Computed values

Within HSE06+D3(BJ), C13H16Ru (P-1) (remark: doubtful: the cell isn't fully relaxed) is found to have an average volume per atom of 8.4 Å^3/atom. Experiment gives C13H16Ru (P-1) a volume of 8.54 Å³/atom (100 K, diffraction).
Co3Si (Pm-3m, cubic) was studied in SCAN, where its average volume per atom equals 11.0 Å^3/atom.
Sc4La4Ge4CN (Cmmm, orthorhombic) (uniaxial strain ∥ [100]: +1.6%) was studied in DFT (r2SCAN), where its average volume per atom equals 22.9 Å^3/atom.
NiPdTi2Si4 (Pm, monoclinic) (uniaxial strain ∥ [010]: -3.6%) was studied in DFT (PBEsol), where its average volume per atom equals 13.5 Å^3/atom.
Within SOGGA, W3Mo5Ta (Imm2, orthorhombic) is found to have an average volume per atom of 15.6 Å^3/atom.
C10H10I2N2Pd (C2/m, monoclinic) was studied in rVV10 (remark: doubtful: the cell isn't fully relaxed), where its average volume per atom equals 12.7 Å^3/atom. In experiments on it, the volume is 13.68 Å³/atom (293 K, diffraction).
Within MACE-MPA-0 (machine-learned potential), pyrochlore Ru2Lu2O7 is found to have an average volume per atom of 11.8 Å^3/atom.
Within MACE-MPA-0 (machine-learned potential), Cr2VMo2N5 (R3m, rhombohedral) (remark: doubtful: it relaxed to a cell whose proportions differ from the given one's by over 8%) is found to have an average volume per atom of 9.4 Å^3/atom.
Ni2PtMn5 (I4/mmm, tetragonal) was studied in DFT (PBEsol) (remark: doubtful), where its average volume per atom equals 11.5 Å^3/atom.
BiCdAsO5 (P-1, triclinic) was studied in DFT (PBEsol), where its average volume per atom equals 14.5 Å^3/atom.
InMnVF6 (P312) was studied in mBEEF, where its average volume per atom equals 17.1 Å^3/atom.
Within r2SCAN+rVV10, Fe4O5 (Cmcm, orthorhombic) (remark: not the ground state) is found to have an average volume per atom of 9.8 Å^3/atom. When Fe4O5 (Cmcm) is measured, the volume is 9.94 Å³/atom (diffraction).
Cd4HgS4Te (Cm) (+0.8% biaxial strain in the (001) plane) was studied in DFT (PBEsol), where its average volume per atom equals 26.7 Å^3/atom.
Pd2Ni (I4/mmm) (spins alternating (101) planes) was studied in DFT (r2SCAN) (remark: doubtful: the cells may differ in a second way, such as a distortion that only some of them made, so their differences needn't come from the stated change), where its average volume per atom equals 13.7 Å^3/atom.
Hg4BeTe5 (I-4, tetragonal) ((001) plane strained biaxially by +1.6%) was studied in PET-OMat-S (machine-learned potential), where its average volume per atom equals 33.8 Å^3/atom.
Within HISS, Pd4AuLu (F-43m, cubic) is found to have an average volume per atom of 17.1 Å^3/atom.